Simulation summary

1. LaNi5P3 in Cmcm: r2SCAN meta-GGA total magnetic moment per atom 0.0 μB per atom
2. rhombohedral InAgP2Se6 in R3: rev-vdW-DF2 total magnetic moment per atom 0.0 μB per atom
3. trigonal CuSH in P-3m1: HSE06+D3 computed smallest direct gap 1.77 eV, mass per unit volume 3.83 g cm⁻³, ΔE vs. competing phases 80 meV per atom
4. tetragonal PdSeBr in P42/mmc: r2SCAN+rVV10 total magnetic moment per atom 0.0 μB per atom
5. half-Heusler RuTaSb: r2SCAN meta-GGA mass per unit volume 11.51 g cm⁻³, ΔE vs. competing phases -150 meV per atom, cohesive energy 6.06 eV atom⁻¹
6. monoclinic calcium chlorite in C2: r2SCAN meta-GGA mass per unit volume 2.42 g cm⁻³, ΔE vs. competing phases 421 meV per atom, cohesive energy 3.06 eV atom⁻¹ [lab value: Ca(ClO2)2 (phase not stated): density 2.71 g/cm³ (298 K)]
7. triclinic vanadium pentoxide in P1: r2SCAN meta-GGA V/N 13 Å³/atom [lab value: V2O5 (Pmmn): volume 12.91 Å³/atom (diffraction)]
8. hexagonal AgPdMg in P63/mmc: r2SCAN meta-GGA E_form -0.4 eV atom⁻¹